MgAuSn [P63mc]; SevenNet-0 (machine-learned potential); C44: 13.49 GPa; νH: 0.430; speed of sound (longitudinal, polycrystalline): 2.831 km s⁻¹; polycrystalline transverse sound velocity: 0.991 km s⁻¹; Debye temperature derived from elastic moduli: 118.1 K
chalcopyrite CdGeAs2 [I-42d]; PET-OMAD-S (machine-learned potential); C44: 33.87 GPa; νH: 0.306; speed of sound (longitudinal, polycrystalline): 4.104 km s⁻¹; polycrystalline transverse sound velocity: 2.171 km s⁻¹; Debye temperature derived from elastic moduli: 247.0 K; vs lab value: C44 43.2 GPa (single crystal), Poisson's ratio 0.32, longitudinal speed of sound 3.78 km/s, Debye temperature 257 K (chalcopyrite, 4.2 K, from elastic constants)
AlB2-type ScB2 [P6/mmm]; PET-OMAD-S (machine-learned potential); C44: 169.7 GPa; νH: 0.120; speed of sound (longitudinal, polycrystalline): 10.58 km s⁻¹; polycrystalline transverse sound velocity: 6.951 km s⁻¹; Debye temperature derived from elastic moduli: 1058 K; vs lab value: Debye temperature 790 K (calorimetric)
SnGeSe4 [I-4]; PET-OMAD-S (machine-learned potential); C44: 17.37 GPa; νH: 0.223; speed of sound (longitudinal, polycrystalline): 2.263 km s⁻¹; polycrystalline transverse sound velocity: 1.351 km s⁻¹; Debye temperature derived from elastic moduli: 146.4 K
tetragonal KHF2, pressure: 8 GPa; PET-OMAD-S (machine-learned potential); C44: 7.90 GPa; νH: 0.400; speed of sound (longitudinal, polycrystalline): 5.370 km s⁻¹; polycrystalline transverse sound velocity: 2.196 km s⁻¹; Debye temperature derived from elastic moduli: 331.0 K
PbZnY [F-43m]; LDA; C44: 13.97 GPa; νH: 0.363; speed of sound (longitudinal, polycrystalline): 3.252 km s⁻¹; polycrystalline transverse sound velocity: 1.509 km s⁻¹; Debye temperature derived from elastic moduli: 177.0 K
Ti2TaRu3 [P4/mmm]; GGA-PBEsol; C44: 95.50 GPa; orientationally averaged unscreened plasma frequency: 4.205 eV; Drude ħω_p (ab-plane component): 4.425 eV; Drude ħω_p (c-axis component): 3.727 eV; orientation-averaged ρλ product: 13.45 10⁻¹⁶ Ω m²; ρλ perpendicular to the c-axis: 12.73 10⁻¹⁶ Ω m²
ScCu2 [I4/mmm]; PET-MAD-S 1.6 (machine-learned potential); C44: 50.39 GPa; νH: 0.316
rutile RuO2; PET-OMAD-S (machine-learned potential); C44: 103.0 GPa; maximum zone-centre phonon frequency ω_max of the modelled cell: 713.2 cm^-1; νH: 0.344
zinc-blende ZnS, pressure: 2.5 GPa; GGA-PBEsol; C44: 48.58 GPa; νH: 0.333; speed of sound (longitudinal, polycrystalline): 5.604 km s⁻¹; polycrystalline transverse sound velocity: 2.804 km s⁻¹; Debye temperature derived from elastic moduli: 353.4 K; vs lab value: ZnS (F-43m) at ambient pressure: C44 46.13 GPa (single crystal, 300 K), longitudinal speed of sound 5.4 km/s (from the elastic moduli and density), transverse speed of sound 2.78 km/s (from the shear modulus and density); ZnS (sphalerite, F-43m) at ambient pressure: Poisson's ratio 0.29 (CVD material); ZnS (zincblende, F-43m) at ambient pressure: Debye temperature 315 K
CoCuAl2 [Fm-3m]; LDA; C44: 126.3 GPa; νH: 0.316; speed of sound (longitudinal, polycrystalline): 6.590 km s⁻¹; polycrystalline transverse sound velocity: 3.417 km s⁻¹; Debye temperature derived from elastic moduli: 502.3 K
HgAlGaS4 [I-4]; PET-OMAD-S (machine-learned potential); C44: 31.68 GPa; maximum zone-centre phonon frequency ω_max of the modelled cell: 438.5 cm^-1; energy of mixing ΔE_mix (reference states: HgGa2S4 and HgAl2S4, both in space group I-4): -0.858 meV/atom; νH: 0.255; speed of sound (longitudinal, polycrystalline): 3.943 km s⁻¹; polycrystalline transverse sound velocity: 2.262 km s⁻¹
Ga3InSb4 [P-4m2]; GGA-PBEsol; C44: 32.52 GPa; νH: 0.275; calculated Vickers hardness (empirical relation): 3.905 GPa; speed of sound (longitudinal, polycrystalline): 3.858 km s⁻¹; polycrystalline transverse sound velocity: 2.149 km s⁻¹; Debye temperature derived from elastic moduli: 229.1 K
bcc K; GGA-PBEsol; C44: 2.83 GPa; νH: 0.345; vs lab value: C44 1.88 GPa (cubic, single crystal, 295 K), Poisson's ratio 0.35 (bcc, polycrystal, derived from measured elastic moduli)
WTiC [P3m1]; MACE-MPA-0 (machine-learned potential); C44: 85.80 GPa; νH: 0.315; speed of sound (longitudinal, polycrystalline): 6.136 km s⁻¹; polycrystalline transverse sound velocity: 3.190 km s⁻¹; Debye temperature derived from elastic moduli: 459.4 K
Ni2GeSi [Pmm2]; MACE-MPA-0 (machine-learned potential) (remark: doubtful); C44: 74.99 GPa; νH: 0.344; speed of sound (longitudinal, polycrystalline): 5.603 km s⁻¹; polycrystalline transverse sound velocity: 2.734 km s⁻¹; Debye temperature derived from elastic moduli: 395.4 K
MoTa2C3 [P-3m1]; PET-OMat-S (machine-learned potential); C44: 214.2 GPa; νH: 0.272; speed of sound (longitudinal, polycrystalline): 6.583 km s⁻¹; polycrystalline transverse sound velocity: 3.684 km s⁻¹; Debye temperature derived from elastic moduli: 549.5 K
Ag [Fm-3m]; GGA-PBEsol; C44: 53.25 GPa; νH: 0.366; speed of sound (longitudinal, polycrystalline): 3.916 km s⁻¹; polycrystalline transverse sound velocity: 1.800 km s⁻¹; Debye temperature derived from elastic moduli: 236.5 K; vs lab value: C44 43.7 GPa (single crystal, 293 K, isothermal), Poisson's ratio 0.37 (fcc), longitudinal speed of sound 3.65 km/s (isotropic), transverse speed of sound 1590 m/s (from measured elastic properties), Debye temperature 215 K (representative value)
rock-salt ZnO [Fm-3m]; GGA-PBEsol; C44: 83.08 GPa; νH: 0.335; speed of sound (longitudinal, polycrystalline): 6.354 km s⁻¹; polycrystalline transverse sound velocity: 3.163 km s⁻¹; Debye temperature derived from elastic moduli: 494.4 K; vs lab value: ZnO (P63mc): Poisson's ratio 0.358 (single crystal), transverse speed of sound 2.84 km/s (293 K), Debye temperature 416 K; ZnO (hexagonal, point group 6mm, P63mc): longitudinal speed of sound 6400 m/s (single crystal, extensional mode)
MgNaAs [P4/nmm]; GGA-PBEsol; C44: 16.00 GPa; νH: 0.250; speed of sound (longitudinal, polycrystalline): 4.624 km s⁻¹; polycrystalline transverse sound velocity: 2.669 km s⁻¹; Debye temperature derived from elastic moduli: 311.4 K
NiCuAl [I4mm]; PET-OMat-S (machine-learned potential); C44: 103.3 GPa; νH: 0.377
InGa2Sb3 [I-4m2]; GGA-PBE; C44: 31.10 GPa; νH: 0.258; calculated Vickers hardness (empirical relation): 3.731 GPa; speed of sound (longitudinal, polycrystalline): 3.755 km s⁻¹; polycrystalline transverse sound velocity: 2.145 km s⁻¹; Debye temperature derived from elastic moduli: 223.7 K
B2NAs [P-4m2], -1% biaxial strain in the (001) plane; GGA-PBEsol; C44: 205.6 GPa; strain energy: 2.738 meV/atom; average in-plane stress (tensile positive): -4.579 GPa; νH: 0.179; speed of sound (longitudinal, polycrystalline): 9.639 km s⁻¹; polycrystalline transverse sound velocity: 6.028 km s⁻¹
Al2InN3 [I-4m2]; PET-OMAD-S (machine-learned potential); C44: 113.6 GPa; νH: 0.292; calculated Vickers hardness (empirical relation): 12.56 GPa; speed of sound (longitudinal, polycrystalline): 7.634 km s⁻¹; polycrystalline transverse sound velocity: 4.136 km s⁻¹; Debye temperature derived from elastic moduli: 600.2 K